Calculated properties

TaO [R-3m]
functional: HISS
volume per atom: 11 Å³ per atom
observed: TaO (Fm-3m): volume 10.50 Å³/atom (diffraction)

ordered ZnSe0.125Te0.875 [#156]
functional: HSE
calculated direct band gap: 1.646 eV

NaBe4As3 [#166]
functional: r²SCAN
volume per atom: 16 Å³ per atom

KNa2ZnH5 [#71], under biaxial strain of -1% in the (001) plane
functional: B3PW91
calculated direct band gap: 3.385 eV

Pb2ZnSn3Se6 [#12], fixed Pb2CdSn3Se6 cell
functional: HSE
calculated energy band gap: 0.7 eV

Ba2BiTaO6 [#148], ε_biax = +2% in the (10-10) plane, all other strains zero
functional: r²SCAN
remark: without LO-TO splitting
highest optical phonon frequency at Γ: 740 cm^-1

rutile-type zirconium oxide, under biaxial strain of +1% in the (001) plane
functional: HSE12s
calculated direct band gap: 5.484 eV
observed: unstrained ZrO2 (monoclinic, P21/c): smallest direct gap 5.3 eV (electron energy loss spectroscopy)

TiPd2 [#139], -3% uniaxial deformation along [001]
functional: SOGGA11
remark: without LO-TO splitting
highest optical phonon frequency at Γ: 203 cm^-1

BaLuO6Br [#149], under an applied pressure of 3 GPa
functional: GGA-PBEsol
softest optical mode frequency at q = 0 (negative if unstable): -40.64 cm^-1

iron monosulfide [#194]
functional: PET-OMat-S (machine-learned potential)
enthalpy of formation: -0.3 eV/atom
observed: FeS (phase not stated): formation enthalpy -102 kJ/mol (298 K)

AuCd-type MoPt, [010]–[001] shear strain: +2.4%
functional: HSE
D(E) averaged from about 0.2 eV below to about 0.2 eV above E_F: 0.402 states/eV per atom
mean Fermi velocity ⟨v_F⟩: 5.764 10⁵ m/s
energy relative to the unstrained structure: 3.932 meV per atom
shear stress σ_s: 3.486 GPa

Mo2Si3C5 [#160], -0.5% uniaxial deformation along [0001]
functional: HSE
D(E) averaged from about 0.2 eV below to about 0.2 eV above E_F: 0.217 states/eV per atom
energy relative to the unstrained structure: 0.362 meV per atom
σ (uniaxial, tension positive): -2.208 GPa

Hf3PtS3Se5 [P3m1]
functional: r²SCAN
calculated energy band gap: 0.4 eV

TiIrCuAl [#216]
functional: r2SCAN+rVV10
enthalpy of formation: -0.7 eV/atom

hcp elemental magnesium
functional: PET-OMAD-S (machine-learned potential)
volume per atom: 22 Å³ per atom
observed: volume 23.24 Å³/atom (diffraction)

Ba3MgGe2 [#224]
functional: PET-OMAD-S (machine-learned potential)
enthalpy of formation: -0.3 eV/atom

TiNbMo4 [#216]
functional: r²SCAN
softest optical mode frequency at q = 0 (negative if unstable): 155.1 cm^-1

Cu2ZnGeSe3Te [Cm]
functional: GAM
D(E) averaged from about 0.4 eV below to about 0.4 eV above E_F: 0.167 states/eV per atom

ZrRuNiZn [#47]
functional: GGA-PBEsol
intrinsic resistivity at 300 K: 15 μΩ-cm

ordered Rb3Au2Br0.5Cl0.5 [#139]
functional: BEEF-vdW
second-order elastic constant C13: 5.88 GPa
second-order elastic constant C33: 26.62 GPa
second-order elastic constant C44: 5.34 GPa
Poisson's ratio from the Hill-averaged bulk and shear moduli: 0.263
v_L (polycrystal): 2.063 km/s
transverse acoustic velocity v_T in polycrystalline form: 1.171 km/s

calcia
functional: HSE06+BSE
n at 589 nm including e–h interaction: 1.954
observed: refractive index 1.83 (cubic, at 589 nm, light microscopy)

Na4AlInI6 [C2/m]
functional: r²SCAN
harmonic mean of the directional hole effective masses: 0.504 m₀
maximum zone-centre phonon frequency ω_max of the modelled cell: 158.4 cm^-1
mixing enthalpy with respect to Immm Na2AlI3 and Immm Na2InI3: 0.628 meV per atom

ordered Ba0.5Sr0.5InO3 [#225]
functional: HSE
calculated energy band gap: 0.0 eV

A15 Mo3Pt [#223]
functional: r2SCAN+rVV10
enthalpy of formation: -0.1 eV/atom

LaGdCo6B4 [#191]
functional: HISS
remark: doubtful
volume per atom: 11 Å³ per atom

ordered Mg0.25Hg0.75Te [#215]
functional: r2SCAN+D4
volume per atom: 35 Å³ per atom

CaLaSi2 [#26]
functional: HSE
volume per atom: 25 Å³ per atom

ZrNi2Si2 [#139], under biaxial strain of -1.5% in the (110) plane
functional: HSE12s
D(E) averaged from about 0.2 eV below to about 0.2 eV above E_F: 0.329 states/eV per atom
energy relative to the unstrained structure: 6.244 meV per atom
mean in-plane stress σ_∥ (positive = tensile): -5.074 GPa

SrCaMgTeO6 [#8]
functional: HLE16
orientationally averaged electronic relative permittivity ε_r,∞: 3.266
isotropically averaged refractive index n(λ → ∞): 1.807

Ag3TiF7 [R3m], -1% uniaxial strain along [11-20]
functional: rev-vdW-DF2
calculated direct band gap: 1.533 eV

KNa2AuS2 [#58]
functional: GGA-PBEsol
remark: doubtful
harmonic mean of the directional hole effective masses: 2.105 m₀

BaBe2N2 [#140]
functional: PET-OMAD-S (machine-learned potential)
remark: without LO-TO splitting
highest optical phonon frequency at Γ: 1004 cm^-1